Calculated properties

DFT (PBEsol) run on ZrIrSn in P-62m finished: density of states within about 0.2 eV of the Fermi level = 0.181 states/eV per atom
HSEsol run on MgGa6Al in P4/mmm (remark: doubtful: the k-mesh, or the interpolation on it, may be too coarse) finished: density of states within about 0.2 eV of the Fermi level = 0.316 states/eV per atom
DFT (PBEsol) run on AgAu2Pb in Cmc21, -2.25% biaxial strain in the (100) plane, other dimensions held (remark: doubtful) finished: density of states within about 0.2 eV of the Fermi level = 0.355 states/eV per atom
DFT (r2SCAN) run on RhPt8 in I4/mmm, -0.75% uniaxial strain along [001] finished: density of states within about 0.2 eV of the Fermi level = 1.807 states/eV per atom, energy relative to the unstrained cell = 0.328 meV/atom, uniaxial stress, positive in tension = -1.119 GPa
SOGGA run on CoNiCu3 in Imm2, +5.4% shear strain between [001] and [010] finished: density of states within about 0.2 eV of the Fermi level = 1.017 states/eV per atom, spin polarisation near the Fermi level = -61.56 %, largest spin moment on one atom = 1.620 μB
DFT (PBEsol) run on Tl3GaAlSb5 in Imm2, +1.6% biaxial strain in the (010) plane finished: density of states within about 0.2 eV of the Fermi level = 0.085 states/eV per atom, energy relative to the unstrained cell = 3.708 meV/atom, mean in-plane stress, positive in tension = 1.138 GPa
WC run on Fe4Rh in I4/m finished: density of states within about 0.2 eV of the Fermi level = 0.922 states/eV per atom, spin polarisation near the Fermi level = 12.24 %, largest spin moment on one atom = 2.522 μB
DFT (PBEsol) run on LiCu3 in Pm-3m, on the lattice of AuCu3 finished: density of states within about 0.2 eV of the Fermi level = 0.339 states/eV per atom, shear modulus (Hill average) = 28.20 GPa, Young's modulus (Hill average) = 72.96 GPa, elastic constant C11 = 78.17 GPa, elastic constant C12 = 49.34 GPa, elastic constant C44 = 44.09 GPa
hybrid DFT (HSE06) run on PtMo2Se2Te4 in P-6m2, -1% biaxial strain in the (0001) plane finished: density of states within about 0.2 eV of the Fermi level = 0.253 states/eV per atom
OFR2 run on Hf3Ti3Ir2 in R32 finished: density of states within about 0.2 eV of the Fermi level = 1.202 states/eV per atom
DFT (r2SCAN) run on Ni3Sn4 in C2/m, -1.2% uniaxial strain along [100] (remark: doubtful: the average over energy may be far from the value at the Fermi level itself, and can even change the other way) finished: density of states within about 0.2 eV of the Fermi level = 0.387 states/eV per atom
hybrid DFT (HSE06) run on RuCo2NiAl4 in P4/mmm, +2.4% biaxial strain in the (100) plane finished: density of states within about 0.2 eV of the Fermi level = 0.220 states/eV per atom, spin polarisation near the Fermi level = 10.40 %, largest spin moment on one atom = 1.330 μB
DFT (PBEsol) run on MnCo5Ga2 in I4/mmm, -1% biaxial strain in the (110) plane finished: density of states within about 0.2 eV of the Fermi level = 0.830 states/eV per atom, spin polarisation near the Fermi level = -38.55 %, largest spin moment on one atom = 2.710 μB, energy relative to the unstrained cell = 1.442 meV/atom, mean in-plane stress, positive in tension = -1.831 GPa
DFT (PBEsol) run on Lu3S4 in C2/m finished: density of states within about 0.2 eV of the Fermi level = 0.227 states/eV per atom
WC run on Nb2NiCo3 in R-3m finished: density of states within about 0.2 eV of the Fermi level = 1.481 states/eV per atom
HLE17 run on Y2Ni4In3 in P-3m1, on the lattice of Y2Pd4In3 finished: density of states within about 0.2 eV of the Fermi level = 0.718 states/eV per atom
DFT (PBEsol) run on Nb5Ir4Pd in P4/mmm, +2% uniaxial strain along [001], other dimensions held finished: density of states within about 0.2 eV of the Fermi level = 0.850 states/eV per atom, energy relative to the unstrained cell = 7.684 meV/atom, uniaxial stress, positive in tension = 8.402 GPa
DFT (PBEsol) run on TaMnNi2 in P4/mmm finished: density of states within about 0.2 eV of the Fermi level = 0.564 states/eV per atom, mean Fermi velocity = 3.433 10⁵ m/s, spin polarisation near the Fermi level = -55.11 %, largest spin moment on one atom = 1.823 μB
MVS run on NiSe2 in C2/m finished: density of states within about 0.2 eV of the Fermi level = 0.568 states/eV per atom
HSEsol run on CoNiAs in F-43m (remark: doubtful: a missing or small moment may come from starting with too little spin, or none) finished: density of states within about 0.2 eV of the Fermi level = 0.376 states/eV per atom
hybrid DFT (HSE06) run on VMo5N3 in P3m1 finished: density of states within about 0.2 eV of the Fermi level = 0.406 states/eV per atom
vdW-DF2 run on NbRe2S4Se2 in P3m1 finished: density of states within about 0.2 eV of the Fermi level = 0.713 states/eV per atom
DFT (PBEsol) run on Mg2Ni in Fm-3m finished: density of states within about 0.2 eV of the Fermi level = 0.388 states/eV per atom, mean Fermi velocity = 7.682 10⁵ m/s
DFT (r2SCAN) run on Sr2Ti2Sb2OF2 in I4/mmm, -1% biaxial strain in the (001) plane finished: density of states within about 0.2 eV of the Fermi level = 0.400 states/eV per atom, energy relative to the unstrained cell = 2.343 meV/atom, mean in-plane stress, positive in tension = -1.732 GPa
DFT (LDA) run on Cu2BiSbS2H4 in Amm2 finished: density of states within about 0.2 eV of the Fermi level = 0.055 states/eV per atom
WC run on AlWTiHf2N5 in Imm2, -1% uniaxial strain along [010] finished: density of states within about 0.2 eV of the Fermi level = 0.370 states/eV per atom
r²SCAN+rVV10 run on HfWO4 in I-4m2 finished: density of states within about 0.2 eV of the Fermi level = 0.440 states/eV per atom
DFT (PBEsol) run on YbPd2Pt in P4/mmm, +1.6% biaxial strain in the (001) plane, other dimensions held finished: density of states within about 0.2 eV of the Fermi level = 0.960 states/eV per atom, mean Fermi velocity = 3.363 10⁵ m/s, energy relative to the unstrained cell = 7.569 meV/atom, mean in-plane stress, positive in tension = 4.686 GPa
PBEsol+SOC run on LaInTeSe in R3m, on the lattice of SmInTeSe finished: density of states within about 0.2 eV of the Fermi level = 0.083 states/eV per atom
DFT (LDA) run on MnTe2 in P63mc finished: density of states within about 0.2 eV of the Fermi level = 0.767 states/eV per atom, spin polarisation near the Fermi level = -14.59 %, largest spin moment on one atom = 3.011 μB; vs experiment: MnTe2 (Pa-3): ordered moment 4.28 μB (for Mn, at 4 K)
SCAN run on MgLa2CoAg in P4/mmm finished: density of states within about 0.2 eV of the Fermi level = 0.598 states/eV per atom
r²SCAN-L run on Ti5Mo4Al in P4/mmm finished: density of states within about 0.2 eV of the Fermi level = 1.350 states/eV per atom